Computed values

PET-OMAD-S (machine-learned potential) predicts that V3Mo2Rh in P4/mmm has a frequency of the lowest Γ-point optical mode (negative values denote imaginary frequencies) of 92.23 cm⁻¹. DFT (PBEsol) predicts that Ag2CdSiSeTe3 in Cm (remark: without LO-TO splitting) has a highest phonon wavenumber at q = 0 (without LO–TO splitting) of 367 cm⁻¹. DD-r²SCANH predicts that Cs2LiAlCl6 in Fm-3m (+1.5% (111) biaxial strain) has a calculated direct band gap of 7.287 eV. hybrid DFT (HSE06) predicts that thortveitite (Sc2Si2O7) in C2/m has a calculated band-gap energy of 6.39 eV. HISS predicts that cubic perovskite CaSnO3 in Pm-3m (remark: without LO-TO splitting) has a highest phonon wavenumber at q = 0 (without LO–TO splitting) of 781 cm⁻¹. DFT (PBEsol) gives HfZn5 in Cmmm a volume of 15.1 Å³/atom. DFT (PBEsol) gives Rh2PtIn in I4/mmm a density of states N(E) averaged over approximately E_F ± 0.2 eV of 1.301 states/eV per atom, a ⟨v_F⟩ of 2.156 10⁵ m/s, a G_H of 82.13 GPa, a Young's modulus E in the Hill approximation of 219.5 GPa, an elastic stiffness constant C11 of 304.0 GPa and an elastic stiffness constant C12 of 174.5 GPa. DFT (PBEsol) predicts that L12 PtPd3 in Pm-3m (remark: without LO-TO splitting) has a highest phonon wavenumber at q = 0 (without LO–TO splitting) of 226 cm⁻¹. PET-MAD-S 1.6+D3(BJ) (machine-learned potential) predicts that Al2BP2As in P3m1 has a volume of 18.1 Å³/atom. OFR2 predicts that SrMgAgSn2 in I-4m2 (uniaxial [001] strain of +1.5%) has a volume of 25.9 Å³/atom. DFT (PBEsol) predicts that MgCd2ZnSTe3 in Amm2 has a θ_D from the mean sound velocity of 187.0 K. DFT (PBEsol) predicts that Cd2ScGe in P4/mmm (remark: without LO-TO splitting) has a highest phonon wavenumber at q = 0 (without LO–TO splitting) of 217 cm⁻¹. MACE-MPA-0 (machine-learned potential) predicts that Yb2ScInO in P4/mmm has an elastic stiffness constant C44 of 56.85 GPa, an isotropic Poisson ratio (VRH) of 0.227, a v_L (polycrystal) of 3.663 km/s, a polycrystalline transverse sound velocity of 2.178 km/s and a θ_D from the mean sound velocity of 259.9 K. SevenNet-l3i5 (machine-learned potential) predicts that TlBiF4 in R-3m has a bulk elastic modulus of 45 GPa. r²SCANh+SOC gives NaSr2O6I in Fm-3m a calculated band-gap energy of 4.59 eV. DFT (r2SCAN) predicts that Ba2CaSnS4 in P2/m (remark: doubtful) has a conduction-band effective mass of 0.48 m₀. DFT (LDA) gives Ga2AlBP4 in P3m1 (-1.5% (10-10) biaxial strain) a calculated band-gap energy of 0.57 eV. DFT (r2SCAN) predicts that PbSnSSe in R3m (-3% biaxial strain in the (0001) plane) (remark: doubtful) has a volume of 26.1 Å³/atom. hybrid DFT (HSE06) predicts that BaTiAs2 in P63/mmc (+3.6% (0001) biaxial strain) has a frequency of the lowest Γ-point optical mode (negative values denote imaginary frequencies) of 64.19 cm⁻¹. DFT (PBEsol) predicts that LiTaPtZn in F-43m has an E_f of -0.44 eV per atom. PET-OMAD-S+D3(BJ) (machine-learned potential) predicts that α-PbO2 in Pbcn (-1% uniaxial strain along [100]) (remark: without LO-TO splitting) has a highest phonon wavenumber at q = 0 (without LO–TO splitting) of 603 cm⁻¹. In experiments on unstrained PbO2 (P42/mnm), the highest zone-centre phonon is 653 cm⁻¹ (Raman). DFT (PBEsol) gives YPd2AgGa2 in P-3m1 a density of states N(E) averaged over approximately E_F ± 0.2 eV of 0.430 states/eV per atom, a G_H of 39.43 GPa, a Young's modulus E in the Hill approximation of 106.0 GPa, an elastic stiffness constant C11 of 210.9 GPa, an elastic stiffness constant C12 of 101.4 GPa and an elastic stiffness constant C13 of 80.80 GPa. DFT (r2SCAN) predicts that Cs2PbCl2I2 in I4/mmm (remark: without LO-TO splitting) has a highest phonon wavenumber at q = 0 (without LO–TO splitting) of 125 cm⁻¹. PET-MAD-S 1.6 (machine-learned potential) gives GaAl2BSb4 in P3m1 a G_H of 34.01 GPa, a Young's modulus E in the Hill approximation of 85.11 GPa, an elastic stiffness constant C11 of 100.5 GPa, an elastic stiffness constant C12 of 34.91 GPa, an elastic stiffness constant C13 of 26.92 GPa and an elastic stiffness constant C33 of 138.0 GPa.